First-principles data

trigonal Fe1 K1 O2 (space group P3221) by r2SCAN+U => largest atomic magnetic moment 3.66 μB, saturation magnetization 0.00 T, energy gain of the FM state over the most stable alternative spin configuration -345 meV per magnetic atom; vs experimental value: Fe1 K1 O2 (Pbca): ordered moment = 3.91 μB (for Fe, neutron powder diffraction)